SrTeO3 (C2): calculated and measured properties

Volume: measured: 17.89 Å³/atom (295 K, diffraction) | calculated: r2SCAN meta-GGA 18.05 Å³/atom